Computed values

[vdW-DF-cx] 2H-MoTe₂, uniaxial strain ∥ [112̄0]: +1%: volume = 26 Å³/atom [experiment: unstrained MoTe2 (P63/mmc): volume 24.96 Å³/atom (diffraction)]
[DFT-PBE] FeSi-type OsSi [P213]: volume = 14 Å³/atom [experiment: volume 13.22 Å³/atom (diffraction)]